Ga0.875In0.125N/Al0.8125In0.1875N heterostructure on a (0001) GaN substrate by HSE06+SOC → conduction-band offset (Al0.8125In0.1875N minus Ga0.875In0.125N) 0.662 eV, computed band gap of Ga0.875In0.125N 2.75 eV
1L-PtO2/1L-WSeS by r2SCAN+rVV10 with HSE06 band edges → conduction-band offset (PtO2 minus WSeS) -0.730 eV
In3Zr4SnTe4 (P-42m) by r²SCAN → ρ 7.61 g cm⁻³, formation energy with respect to competing phases 27 meV per atom, atomization energy per atom 4.26 eV/atom, Fermi-level density of states 0.33 per eV per atom
CaCl2(110) [Pnnm] on SnSe(100) [Pnma] by r2SCAN+rVV10 → work of separation 0.216 J m⁻², minimum interfacial distance 3.33 Å, interface dipole potential -0.0459 eV
SnO(001) [P4/nmm] on DyCl3(001) [Cmcm] by r2SCAN+rVV10 → work of separation 0.141 J m⁻², minimum interfacial distance 3.92 Å, interface dipole potential 0.0663 eV
YAlO3(001) [Pnma]/GdGaO3(001) [Pnma] heterojunction, lattice match 3 by r2SCAN+rVV10 with HSE06 band edges (remark: 4f levels left out) → valence-band offset (YAlO3 minus GdGaO3) -0.0678 eV, conduction-band offset (YAlO3 minus GdGaO3) 1.46 eV
orthorhombic ZnS (Pbam), partner: Ag(001) by r2SCAN+rVV10 → work of adhesion to Ag(001) (r2SCAN+rVV10) 0.82 J m⁻², wetting ratio Wad/2γ with Ag(001) (r²SCAN+rVV10) 0.32, interfacial energy γ with the silver (001) surface calculated using r2SCAN+rVV10 1.00 J m⁻²
Al(110) [Fm-3m] on Zr3Te(110) [I-4] by r2SCAN+rVV10 → work of separation 3.86 J m⁻², minimum interfacial distance 2.74 Å, contact potential difference V_CPD 0.689 eV
SrSnO3(010) [Pnma] on InP(100) [F-43m], lattice match 2 by r2SCAN+rVV10 → work of separation 1.63 J m⁻², minimum interfacial distance 2.13 Å, interface dipole potential 0.0872 eV
CaO(100) [Fm-3m] on MgWO4(11-1) [P2/c], lattice match 2 by r2SCAN+rVV10 → work of separation 1.00 J m⁻², minimum interfacial distance 1.96 Å, interface dipole potential -2.55 eV
Al5C3N(0001) [P63/mmc]/Sr2TiO4(001) [I4/mmm] heterojunction by r2SCAN+rVV10 with HSE06 band edges → valence-band offset (Al5C3N minus Sr2TiO4) 2.91 eV, conduction-band offset (Al5C3N minus Sr2TiO4) 1.68 eV
Zn4In2O7 (P63/mmc) by r²SCAN → modulus of elasticity in shear 47 GPa, Young's modulus 127 GPa
SrSe(100) [Fm-3m] covered by TaS2(0001) [P63/mmc] by r2SCAN+rVV10 with HSE06 band edges (remark: this method failed a lab check: a barrier's change between two metals on one substrate) → n-type barrier height 2.77 eV, p-type barrier height 0.173 eV
Ta2C(10-10) [P-3m1] on TlAgTe(100) [Pnma] by r2SCAN+rVV10 → minimum interfacial distance 2.31 Å, interface dipole potential -0.0900 eV
Au(100) [Fm-3m] on Al2O3(100) [C2/m] by r2SCAN+rVV10 (remark: this method failed a lab check: work of separation) → work of separation 0.599 J m⁻²
ZnSe(110) [F-43m] on KDyS2(10-14) [R-3m] by r2SCAN+rVV10 → work of separation 0.542 J m⁻², minimum interfacial distance 2.39 Å, interface dipole potential 1.32 eV
NiZnAs (F-43m) by PBEsol → bulk modulus B0 128 GPa
Ta(110) on top of HfO2(210) (polar orthorhombic hafnia type) by r2SCAN+rVV10 (remark: this method failed a lab check: a work of adhesion's change between two substrates) → work of separation 1.88 J m⁻², adhesion energy Wad (capped at twice the metal's surface energy) 1.88 J m⁻², contact angle (CA) 110 °
Cu3TaSe4(100) [P-43m] on TiO2(112) [I41/amd] by r2SCAN+rVV10 → work of separation 0.360 J m⁻², minimum interfacial distance 1.89 Å, interface dipole potential 0.156 eV
SiN2 (Pa-3) by r²SCAN → computed band gap Eg 5.75 eV
AlGaAs2(112) [P-4m2] [zincblende (110)] on SnSe2(0001) [P-3m1] by r2SCAN+rVV10 → work of separation 0.240 J m⁻², minimum interfacial distance 2.39 Å, interface dipole potential -0.578 eV
Fm-3m Pd(111) on R-3c Al2O3(0001) by r2SCAN+rVV10 with HSE06 band edges (remark: this method failed a lab check: a barrier's change between two metals on one substrate) → n-type barrier height 5.30 eV, p-type barrier height 2.89 eV
tetragonal Ti5Ga2N (1 0 3) surface (I4/mmm) by r²SCAN → surface energy σ 2.11 J m⁻²
CdO(100) [Fm-3m] on SrTiO3(100) [Pm-3m] by r2SCAN+rVV10 → work of separation 1.58 J m⁻², minimum interfacial distance 2.12 Å, interface dipole potential -1.38 eV
orthorhombic TiCrB3 (Cmcm) by r²SCAN → bulk modulus B0 205 GPa
rhombohedral KTaO3 (R-3), start: r²SCAN by G₀W₀@r2SCAN → minimum direct G0W0 band gap (r2SCAN starting point) 7.18 eV, energy difference between the lowest direct and fundamental quasiparticle gaps (G₀W₀, r²SCAN starting point) 0.14 eV; vs experiment: KTaO3 (Pm-3m): smallest direct gap = 4.35 eV (single crystal, spectroscopic ellipsometry)
Al(111) [Fm-3m] on K2Te(111) [Fm-3m], lattice match 2 by r2SCAN+rVV10 (remark: this method failed a lab check: work of separation) → work of separation 0.307 J m⁻²
MgCl2(0001) [P-3m1] on LaSeF(10-12) [P63/mmc], lattice match 2 by r2SCAN+rVV10 → work of separation 0.257 J m⁻², minimum interfacial distance 2.91 Å, interface dipole potential -0.308 eV
CuI(110) [F-43m]/Cu2O(110) [Pn-3m] heterojunction by r2SCAN+rVV10 with HSE06 band edges → valence-band offset (CuI minus Cu2O) 0.659 eV, conduction-band offset (CuI minus Cu2O) 1.26 eV
Pt(001) on top of zircon-structured ScPO4(100) by r2SCAN+rVV10 with HSE06 band edges → n-type barrier height 2.94 eV
CaS(100) [Fm-3m] on Li2S(111) [Fm-3m] by r2SCAN+rVV10 → work of separation 0.431 J m⁻², minimum interfacial distance 2.45 Å, interface dipole potential 0.351 eV
ZrSiO4(110) [I41/amd] on RbN3(101) [I4/mcm] by r2SCAN+rVV10 → work of separation 0.809 J m⁻², minimum interfacial distance 2.34 Å, interface dipole potential 1.25 eV